Calculated properties

formula, space group, case, functional, volume [Å³/atom], lab value
Hf23VN12, "Pmm2, No. 25", spin-restricted, r²SCAN, 15, -
La3Pt4Zn4, "Immm, No. 71", -, r2SCAN+rVV10, 20, -
chalcopyrite BeGeAs2, -, -, HSE06+D3, 19, -
LaPd2Ge, Pnma, -, r²SCAN, 20, -
Hf2CuAs, "P2_1/m, No. 11", -, r2SCAN+rVV10, 17, -
Li3VO4, Pmn21, -, r2SCAN+rVV10, 10, volume = 10.65 Å³/atom (diffraction)
zircon-type SmAsO4, -, -, r²SCAN, 14, -
AgCdGaTe3, "C222_1, No. 20", -, r²SCAN, 32, -